Simulation summary

formula, symmetry, method, result, observed
B11 TiAg, -, r²SCAN, volume per atom 17.1 Å³ per atom, TiAg (P4/mmm): volume 17.17 Å³/atom (diffraction)
Eu2ZnGe2OS6, "P-421m, tetragonal", GGA-PBEsol, ΔH_f -1.26 eV per atom, -
rhombohedral chromium tribromide, -, optB88-vdW, total magnetic moment per atom 0.75 μB/atom, saturation moment per atom 0.75 μB
InPS4, "I-4, tetragonal", r²SCAN, volume per atom 25.0 Å³ per atom, volume 23.87 Å³/atom (diffraction)
beta-sodium borohydride, "P42/nmc, tetragonal", vdW-DF-cx, unit-cell parameter a 4.323 angstrom; cell parameter along the c axis 5.870 angstrom, "a = 4.332 Å (low-temperature tetragonal, below 190 K, X-ray diffraction)"
β-gallium(II) sulfide, -, r2SCAN0, total (electronic + ionic) dielectric constant 7.2, static permittivity 8.63 (average over crystal directions)
aragonite-type lead carbonate, -, r²SCAN, ΔH_f -1.49 eV per atom, "formation enthalpy -700 kJ/mol (cerussite, 298 K)"
MgO, Fm-3m, revPBE, shear modulus (isotropic average) 111 GPa; E (polycrystalline average) 264 GPa; aggregate Poisson's ratio 0.188; c11 248 GPa; c12 87.0 GPa; c13 87.0 GPa, "shear modulus 129.4 GPa (periclase, 298 K, Voigt-Reuss-Hill average), Young's modulus 310 GPa (ceramic, 298 K), Poisson's ratio 0.18 (298 K), C11 294 GPa (cubic), C12 95.1 GPa (periclase, single crystal, 298 K)"
Nb2CAs MAX phase, -, optB88-vdW, ΔH_f -0.69 eV per atom, -
rock-salt tin telluride, -, OFR2, shear modulus (isotropic average) 31.6 GPa; E (polycrystalline average) 78.1 GPa; aggregate Poisson's ratio 0.234; c11 139 GPa; c12 3.9 GPa; c13 3.9 GPa, "shear modulus 19.7 GPa (ultrasonic pulse echo), Young's modulus 51.2 GPa (ultrasonic pulse echo), Poisson's ratio 0.3 (ultrasonic pulse echo), C11 109.3 GPa (298 K), C12 2.1 GPa (cubic, 293 K)"
calcium iodide, "P-3m1, trigonal", r2SCAN+D3, calculated band-gap energy 3.97 eV, band gap 6.0 eV
Li2In2GeS6, "Cc, monoclinic", PBE0, calculated smallest direct gap 3.87 eV, band gap 3.45 eV (powder)